baddeleyite-type TiO2 [P21/c] by DFT-PBE => shear modulus (Hill average) 78.26 GPa, Young's modulus (Hill average) 193.4 GPa, Poisson's ratio (Hill average) 0.236, longitudinal speed of sound in a polycrystal 7.146 km/s, transverse speed of sound in a polycrystal 4.201 km/s [expt.: TiO2 (P42/mnm): Poisson's ratio 0.276 (Hill average of measured elastic constants); TiO2 (phase not stated): shear modulus 115 GPa; TiO2 (rutile, P42/mnm): Young's modulus 283 GPa (ceramic), longitudinal speed of sound 9.2 km/s (polycrystal), transverse speed of sound 5.137 km/s (single crystal, 298 K, Hill average from single-crystal constants, ultrasonic pulse)]
cubic perovskite KZnF3 [Pm-3m] by DFT-PBE (remark: without LO-TO splitting) => highest zone-center phonon 387 cm-1 [expt.: highest zone-centre phonon 408 cm⁻¹ (at room temperature, by infrared reflectivity, on a single crystal)]